First-principles data

| formula | space group | system | method | remark | result | observed |
|---|---|---|---|---|---|---|
| rhombohedral ZnMg2 | R32 | - | PW91 | - | density of states within about 0.2 eV of the Fermi energy 0.322 states/eV per atom | - |
| β-cobalt aluminide | - | - | DFT-PBEsol | - | density of states within about 0.2 eV of the Fermi energy 0.452 states/eV per atom; ⟨vF⟩ 3.039 10⁵ m/s | - |
| fluorite-type PtSn2 | Fm-3m | - | DFT (LDA) | - | density of states within about 0.2 eV of the Fermi energy 0.335 states/eV per atom; ⟨vF⟩ 9.360 10⁵ m/s; G_VRH 22.78 GPa; polycrystalline Young's modulus (Hill) 63.91 GPa; elastic stiffness constant C11 150.8 GPa; elastic stiffness constant C12 88.46 GPa | - |
| L10 iron platinum | P4/mmm | -0.5% biaxial strain in the (001) plane | PW91 | - | density of states within about 0.2 eV of the Fermi energy 0.609 states/eV per atom; ⟨vF⟩ 5.313 10⁵ m/s; spin polarization near EF -27.04 %; maximum local spin moment 2.828 Bohr magnetons | FePt (P4/mmm): ordered moment 2.8 μB (for Fe, by neutron diffraction, on a bulk sample) |
| rhombohedral CuNiCo2 | R3m | - | WC | - | density of states within about 0.2 eV of the Fermi energy 0.865 states/eV per atom; ⟨vF⟩ 3.292 10⁵ m/s; spin polarization near EF -59.10 %; maximum local spin moment 1.645 Bohr magnetons | - |
| ErCuSn | F-43m | - | DFT-r2SCAN | - | density of states within about 0.2 eV of the Fermi energy 2.360 states/eV per atom; ⟨vF⟩ 0.394 10⁵ m/s; spin polarization near EF -94.60 %; maximum local spin moment 2.846 Bohr magnetons | - |
| orthorhombic ordered TiNb0.5Ta0.5Si2 | Pmmm | - | rSCAN | - | density of states within about 0.2 eV of the Fermi energy 0.462 states/eV per atom | - |
| cubic PtIn | Pm-3m | - | PW91 | - | density of states within about 0.2 eV of the Fermi energy 0.385 states/eV per atom; ⟨vF⟩ 9.658 10⁵ m/s | - |
| hexagonal NbTiP2 | P-6m2 | at 6 GPa | DFT-r2SCAN | - | density of states within about 0.2 eV of the Fermi energy 0.603 states/eV per atom; ⟨vF⟩ 3.963 10⁵ m/s | - |
| hexagonal MoVS2Se2 | P-6m2 | at 4.5 GPa | PBE+D3(BJ) | - | density of states within about 0.2 eV of the Fermi energy 0.303 states/eV per atom; spin polarization near EF -9.28 %; maximum local spin moment 0.690 Bohr magnetons | - |
| monoclinic Ni3CoGeSi3 | Pm | at 1.5 GPa | DFT-PBEsol | - | density of states within about 0.2 eV of the Fermi energy 0.274 states/eV per atom | - |
| CaF2-type cobalt disilicide | - | - | revPBE | - | density of states within about 0.2 eV of the Fermi energy 0.354 states/eV per atom; ⟨vF⟩ 7.357 10⁵ m/s | - |
| tetragonal LaCa2CP | P4mm | at 6 GPa | DFT-r2SCAN | - | density of states within about 0.2 eV of the Fermi energy 0.271 states/eV per atom | - |
| trigonal CdSn2SeTe2 | P3m1 | on the lattice of Sn2GeSeTe2 | DFT-r2SCAN | doubtful | density of states within about 0.2 eV of the Fermi energy 0.081 states/eV per atom | - |
| tetragonal SnHgK2Cl6 | P4/mmm | on the lattice of K2PbSnCl6 | DFT (LDA) | - | density of states within about 0.2 eV of the Fermi energy 0.072 states/eV per atom | - |
| hexagonal ZnMnSe2 | P-6m2 | - | DFT-PBE | doubtful | density of states within about 0.2 eV of the Fermi energy 0.066 states/eV per atom; spin polarization near EF 74.67 % | - |
| WS2 (tungsten disulfide) | - | 2D slab, +6% uniaxial strain along a shortest lattice vector, other dimensions held | GFN1-xTB (tight binding) | - | density of states within about 0.2 eV of the Fermi energy 0.280 states/eV per atom; strain energy 24.31 meV atom⁻¹; in-plane uniaxial stress (+ tensile, − compressive) 4.257 N/m | - |
| cubic GdN (gadolinium nitride) | Fm-3m | at 8 GPa | DFT-PBE | - | density of states within about 0.2 eV of the Fermi energy 0.054 states/eV per atom; spin polarization near EF 72.85 %; maximum local spin moment 7.123 Bohr magnetons | GdN (Fm-3m): ordered moment 7 μB (film, 79.4 nm, for Gd, SQUID saturation magnetisation) |
| Fe2AsCl | - | 2D slab | vdW-DF-cx | - | density of states within about 0.2 eV of the Fermi energy 0.492 states/eV per atom; spin polarization near EF 36.86 %; maximum local spin moment 2.303 Bohr magnetons | - |
| monoclinic NiPt3GeSi3 | Pm | -1% uniaxial strain along [100] | RPBE | - | density of states within about 0.2 eV of the Fermi energy 0.281 states/eV per atom | - |
| orthorhombic Cd3PSb | Cmme | - | DFT (LDA) | - | density of states within about 0.2 eV of the Fermi energy 0.292 states/eV per atom | - |
| tetragonal Ru2LaGe2 | I4/mmm | - | DFT-PBEsol | - | density of states within about 0.2 eV of the Fermi energy 0.468 states/eV per atom; orientationally averaged unscreened plasma frequency 4.138 eV; Drude plasma frequency for light polarized in the basal plane 3.237 eV; Drude plasma energy ħω_p along the c axis 5.514 eV; ρ × λ (directional average) 16.21 10⁻¹⁶ Ω m²; product of resistivity and electron mean free path in the ab plane 25.12 10⁻¹⁶ Ω m² | - |
| hexagonal ScLuMg6 | P-6m2 | +5.4% shear strain between [11-20] and [0001] | DFT-r2SCAN | - | density of states within about 0.2 eV of the Fermi energy 0.789 states/eV per atom | - |
| TiSi | Cmmm | -1% uniaxial strain along [100] | rSCAN | - | density of states within about 0.2 eV of the Fermi energy 0.536 states/eV per atom | - |